With GGA-PBEsol, we obtain for a neutral vacant O site (site 3 of 5) in BaUSi2O8 [Cmcm] (supercell size: 24 atoms) a calculated widest gap near the Fermi level of 2.207 eV and a calculated gap between filled and empty levels of 0.000 eV.
With GGA-PBEsol, we obtain for vanadium incorporated on the Sn sublattice in LiNbO3-type ZnSnO3 (sublattice concentration 1/8) a calculated widest gap near the Fermi level of 1.528 eV and a calculated gap between filled and empty levels of 0.000 eV. In the lab, undoped ZnSnO3 (R3c) shows a band gap of 3.4 eV.
With HSE, we obtain for a neutral Ga-on-Al antisite (site 2 of 3) in GaAl5Sb6 [R3] (supercell size: 48 atoms) a calculated widest gap near the Fermi level of 1.296 eV and a calculated gap between filled and empty levels of 1.296 eV.
Calculations on ScCuSe2 [P3m1] with HSE yield a calculated widest gap near the Fermi level of 1.579 eV and a calculated gap between filled and empty levels of 1.579 eV.
With DD-r2SCANH, we obtain for a neutral N self-interstitial in ordered Ge0.5Si2.5N4 [I-4] (supercell size: 28 atoms) a calculated widest gap near the Fermi level of 2.824 eV, a calculated gap between filled and empty levels of 2.824 eV, a net spin moment of the cell of 1 μB and a largest spin moment on one atom of 0.413 μB.
Calculations on Zn incorporated on the Cd sublattice (site 2 of 2) in AgCd2InS4 [Cm] (sublattice concentration 1/8) with r²SCAN yield a calculated widest gap near the Fermi level of 0.611 eV and a calculated gap between filled and empty levels of 0.611 eV.
With HSE, we obtain for Ca2TeO5 [C2/c] a calculated widest gap near the Fermi level of 4.199 eV and a calculated gap between filled and empty levels of 4.199 eV.
With DD-r2SCANH, we obtain for Cl incorporated on the F sublattice (site 2 of 5) in Ag3HfF7 [Cm] (14.3% Cl-doped) a calculated widest gap near the Fermi level of 5.780 eV and a calculated gap between filled and empty levels of 5.780 eV.
Calculations on Cd incorporated on the Bi sublattice in β-Bi2Ti4O11 (sublattice concentration 1/6) with optB88-vdW yield a calculated widest gap near the Fermi level of 2.119 eV and a calculated gap between filled and empty levels of 0.000 eV. Experiment gives undoped Bi2Ti4O11 (monoclinic, C2/c) an optical gap of 3.24 eV (powder, UV-Vis diffuse reflectance).
With HSE, we obtain for As substituting for S (next to 3 Sn) in ZrSn3S4Se4 [C2/m] (25% As) a calculated widest gap near the Fermi level of 0.384 eV and a calculated gap between filled and empty levels of 0.000 eV.
With r2SCAN+D3(BJ), we obtain for H incorporated on the O sublattice (3-fold site) in InGaZnO4 [Cmcm] (12.5% H-doped) a calculated widest gap near the Fermi level of 2.145 eV and a calculated gap between filled and empty levels of 0.000 eV. Experimentally, undoped InGaZnO4 (R-3m) has a band gap of 3.5 eV (single crystal).
With DD-r2SCANH+SOC, we obtain for a neutral vacant O site (site 7 of 8) in HfSn2GeO8 [Cm] (supercell size: 36 atoms) a calculated widest gap near the Fermi level of 3.697 eV and a calculated gap between filled and empty levels of 3.697 eV.
Calculations on a neutral O vacancy (site 3 of 3) in NiSiO3 [C2/c] (40-atom cell) with HSE yield a calculated widest gap near the Fermi level of 4.132 eV, a calculated gap between filled and empty levels of 4.132 eV, a net spin moment of the cell of 16 μB and a largest spin moment on one atom of 1.770 μB.
With r2SCAN+D3(BJ)-ATM, we obtain for ordered Rb0.8K0.2F [Immm] a calculated widest gap near the Fermi level of 6.496 eV and a calculated gap between filled and empty levels of 6.496 eV.
With GGA-PBEsol, we obtain for ScCu2InO4 [C2/m] a calculated widest gap near the Fermi level of 1.180 eV and a calculated gap between filled and empty levels of 1.180 eV.
With r2SCAN+rVV10, we obtain for Hg6SeTe5 [P2] a calculated widest gap near the Fermi level of 0.685 eV and a calculated gap between filled and empty levels of 0.685 eV.
Calculations on a neutral Pb vacancy in PbTi2O5 [Pmmn] (32-atom cell) with B1WC yield a calculated widest gap near the Fermi level of 2.083 eV and a calculated gap between filled and empty levels of 2.083 eV.
With HSE, we obtain for NaYO2 [C2/c] a calculated widest gap near the Fermi level of 5.965 eV and a calculated gap between filled and empty levels of 5.965 eV.
Calculations on Al5As3Sb2 [R3m] with CAM-B3LYP+SOC yield a calculated widest gap near the Fermi level of 3.596 eV and a calculated gap between filled and empty levels of 3.596 eV.
With PBEsol0, we obtain for Cl substituting for Po in Fr5CuO2Po [P4/mmm] (1 in 4) a calculated widest gap near the Fermi level of 1.015 eV, a net spin moment of the cell of 1 μB and a largest spin moment on one atom of 0.048 μB.
With r²SCAN, we obtain for W incorporated on the Sc sublattice in hexagonal delafossite ScCuO2 (12.5% W-doped) a calculated widest gap near the Fermi level of 1.011 eV and a calculated gap between filled and empty levels of 1.011 eV. When undoped ScCuO2 (3-layer polytype, R-3m) is measured, the optical gap is 3.88 eV (powder, UV-vis absorption spectra).
With r2SCAN+rVV10, we obtain for Fe incorporated on the Cu sublattice in Cu2CdSiS4 [Pmn21] (sublattice concentration 1/8) a calculated widest gap near the Fermi level of 0.548 eV and a calculated gap between filled and empty levels of 0.466 eV. Measurements on undoped Cu2CdSiS4 (wurtz-stannite, Pmn21) find a band gap of 2.45 eV (300 K, indirect).
Calculations on C incorporated on the P sublattice in B4N3P [Amm2] (sublattice concentration 1/8) with HSE yield a calculated widest gap near the Fermi level of 1.145 eV and a calculated gap between filled and empty levels of 0.000 eV.
Calculations on Rb4AuICl2 [P2/m] with HSE yield a calculated widest gap near the Fermi level of 3.799 eV and a calculated gap between filled and empty levels of 3.799 eV.
With PBEsol+SOC, we obtain for Cd incorporated on the Ge sublattice in Mg2GeO4 [Fd-3m] (sublattice concentration 1/8) a calculated widest gap near the Fermi level of 2.924 eV and a calculated gap between filled and empty levels of 0.000 eV. Experimentally, Mg2GeO4 (spinel, Fd-3m) has an optical gap of 5.1 eV (film, spectroscopic ellipsometry).
Calculations on Sb substituting for Pb (site 2 of 3) in Pb4S3Te [Cm] (12.5% Sb) with mBJ yield a calculated widest gap near the Fermi level of 0.575 eV and a calculated gap between filled and empty levels of 0.000 eV.
With vdW-DF2, we obtain for a neutral Sn vacancy (site 3 of 3) in Sn3GeO5 [P21] (36-atom cell) a calculated widest gap near the Fermi level of 1.262 eV and a calculated gap between filled and empty levels of 1.262 eV.
With DD-r2SCANH, we obtain for N incorporated on the O sublattice (site 2 of 2) in Gd3YO6 [R-3] (8.33% N-doped) (remark: doubtful) a calculated widest gap near the Fermi level of 3.379 eV.
With HSE, we obtain for InGa3Al2As6 [Pm] a calculated widest gap near the Fermi level of 1.317 eV and a calculated gap between filled and empty levels of 1.317 eV.
With LDA, we obtain for a neutral Se vacancy (site 1 of 8) in Cd5Zn3Se8 [P3m1] (48-atom cell) a calculated widest gap near the Fermi level of 0.555 eV and a calculated gap between filled and empty levels of 0.555 eV.
Calculations on a neutral Ge self-interstitial in CaAg2GeF8 [Cmmm] (supercell size: 24 atoms) with DD-RSH-CAM (remark: doubtful) yield a calculated widest gap near the Fermi level of 3.653 eV.
Calculations on a neutral vacant S site (site 2 of 3) in ordered ZnS0.5Se0.5 [Pm] (supercell size: 24 atoms) with HSE yield a calculated widest gap near the Fermi level of 2.073 eV and a calculated gap between filled and empty levels of 2.073 eV.